Computed values

Q: What does r2SCAN give for the cobalt sulfide Co2S3 [C2/m]?
A: The volume per atom is 15 Å³ per atom.

Task: estimate the PBE result for the gadolinium boride GdB4 [P4/mbm].
Answer: max. atomic moment 6.88 μB, magnetic polarization J 0.00 T, absolute DOS spin polarization at E_F 0.0 % and ferromagnetic stabilization energy relative to the lowest competing magnetic order -17 meV per magnetic atom
When it is measured, the ordered moment is 7.14 μB (for Gd, give or take 0.17, at 2.2 K, by spherical neutron polarimetry, on a single crystal).

Q: What does r2SCAN give for Hg2S2O6 [R-3]?
A: The volume per atom is 19 Å³ per atom.

Task: estimate the r²SCAN+U result for the lithium titanium fluoride LiTiF4 [I41md].
Answer: max. atomic moment 0.71 μB, magnetic polarization J 0.17 T and ferromagnetic stabilization energy relative to the lowest competing magnetic order 2 meV per magnetic atom

Task: estimate the r2SCAN result for IrGe [P63/mmc].
Answer: volume per atom 16 Å³ per atom
Measurements on IrGe (Pnma) find a volume of 15.37 Å³/atom (diffraction).

Q: What does r²SCAN+U give for the manganese technetium oxide MnTc2O4 [Fd-3m]?
A: The volume per atom is 12 Å³ per atom.

Q: What does r²SCAN+rVV10 give for Eu3(PO4)2 [R-3m]?
A: The density ρ is 6.58 g/cm3 and the cohesive energy per atom is 6.01 eV per atom.

Q: What does r2SCAN give for Gd4As3Te [Pm-3m]?
A: The heat of formation is -1.7 eV per atom.

Task: estimate the r2SCAN result for the lithium magnesium gallium fluoride LiMgGaF6 [P-31c].
Answer: elastic shear modulus 60 GPa and modulus of elasticity in tension 149 GPa

Q: What does r²SCAN+rVV10 give for (H3O)2Ca(SO4)2 [C2]?
A: The volume per atom is 11 Å³ per atom.

Q: What does r²SCAN+U give for the bismuth iron chromium oxide Bi2FeCrO6 [C2/m]?
A: The max. atomic moment is 3.89 μB, the magnetic polarization J is 0.00 T and the ferromagnetic stabilization energy relative to the lowest competing magnetic order is -88.7 meV per magnetic atom.

Q: What does r2SCAN give for LuB2C4 [Cmmm]?
A: The net spin moment is 0.0 μB/atom.

Q: What does r2SCAN give for the zirconium molybdenum oxide ZrMo2O8 [P-3m1]?
A: The heat of formation is -2.5 eV per atom.

Q: What does r2SCAN give for Co7Mo9N16 [P-3m1]?
A: The heat of formation is -0.4 eV per atom.

Q: What does r2SCAN give for Cr4ZnSb4Te [R3m]?
A: The density ρ is 6.54 g/cm3, the energy relative to the most stable decomposition products is 35 meV per atom, the cohesive energy per atom is 2.98 eV per atom and the DOS(E_F) is 0.29 per eV per atom.

Q: What does DD-r²SCANH with spin-orbit coupling give for RbICl4 [I4/mcm]?
A: The calculated band gap E_g is 4.2 eV.

Q: What does HSE06 give for the lithium copper oxide LiCu3O4 [C2/m]?
A: The calculated band gap E_g is 1.7 eV.

Q: What does r²SCAN+rVV10 give for TaSiCl8 [C2/m]?
A: The net spin moment is 0.0 μB/atom.

Task: estimate the PBE result for the Ce-Ru-Al compound Ce2RuAl3 [R-3m].
Answer: max. atomic moment 0.30 μB, magnetic polarization J 0.06 T, absolute DOS spin polarization at E_F 39 % and ferromagnetic stabilization energy relative to the lowest competing magnetic order 1 meV per magnetic atom

Task: estimate the PBEsol, of the electrons alone, at long wavelengths result for Ag5(HF2)2F8 [C2/m].
Answer: refractive index (RI) 2.512 and birefringence 1.900

Q: What does r2SCAN give for Na2(N3)F [R-3m]?
A: The net spin moment is 0.0 μB/atom.

Q: What does r2SCAN give for PtB [P63/mmc]?
A: The density ρ is 15.54 g/cm3, the cohesive energy per atom is 5.87 eV per atom and the DOS(E_F) is 0.43 per eV per atom.
In the lab, it shows a density of 17.25 g/cm³ (hexagonal, theoretical density).

Q: What does r²SCAN+U, with Eu²⁺ and U = 5 eV give for the lead europium telluride PbEuTe2 [P4/mmm]?
A: The position of the lowest unoccupied 4f level (r2SCAN+U) is 9.4 eV and the r2SCAN+U energy of the highest occupied 4f state is -0.7 eV.

Task: estimate the r2SCAN result for the Hf-Ti-Ni compound Hf2TiNi9 [R-3m].
Answer: net spin moment 0.0 μB/atom

Q: What does r²SCAN+rVV10 give for the potassium silver gold chloride K2AgAuCl6 [C2/m]?
A: The heat of formation is -1.3 eV per atom.

Q: What does r²SCAN+U give for the cesium manganese fluoride Cs7Mn2F11 [I4/mmm]?
A: The max. atomic moment is 4.24 μB, the magnetic polarization J is 0.00 T and the ferromagnetic stabilization energy relative to the lowest competing magnetic order is -18 meV per magnetic atom.

Q: What does r2SCAN give for VCrC2 [P63/mmc]?
A: The volume per atom is 9 Å³ per atom.

Q: What does r²SCAN+rVV10 give for CuCdBr3 [Cc]?
A: The volume per atom is 28 Å³ per atom.

Task: estimate the r2SCAN result for the iron zinc germanide Fe3Zn2Ge [P6/mmm].
Answer: density ρ 6.90 g/cm3, cohesive energy per atom 3.38 eV per atom and DOS(E_F) 0.437 per eV per atom

Task: estimate the HSE06 result for tolbachite (CuCl2) [C2/m].
Answer: calculated E_g^dir 2.91 eV

Q: What does r²SCAN+U give for the cobalt iron oxide CoFeO2 [I41/amd]?
A: The net spin moment is 0.2 μB/atom.

Q: What does r²SCAN+rVV10 give for RbTeBr5 [C2]?
A: The net spin moment is 0.0 μB/atom.